First-principles data

r²SCAN+rVV10 predicts that Cs$_{3}$Ca$_{2}$Br$_{7}$ [I4/mmm] has a volume of 38 Å^3/atom.

As measured, AlOCl (Pmmn) has a volume of 16.71 Å³/atom (diffraction). r²SCAN+D4 predicts that aluminum oxide chloride (AlOCl) [Pmmn] has a volume of 15 Å^3/atom.

r²SCAN+rVV10 predicts that FrAgAt$_{2}$ [P4/nmm] has a volume of 45 Å^3/atom.

r2SCAN meta-GGA predicts that Lu$_{2}$CoTcO$_{6}$ [P2$_{1}$/m] has a volume of 11 Å^3/atom.

r²SCAN+U predicts that CdFe$_{2}$F$_{6}$ [C2/m] has a volume of 13 Å^3/atom.

As measured, K2PdP2 (Cmcm) has a volume of 26.05 Å³/atom (diffraction). DFT (PBE) gives K$_{2}$PdP$_{2}$ [Cmcm] a volume of 27 Å^3/atom.

r2SCAN meta-GGA predicts that SrSiTeO6 [P-31c] has a volume of 13 Å^3/atom.

r2SCAN meta-GGA gives BaPbMn2O6 [P63/mmc] a volume of 12 Å^3/atom.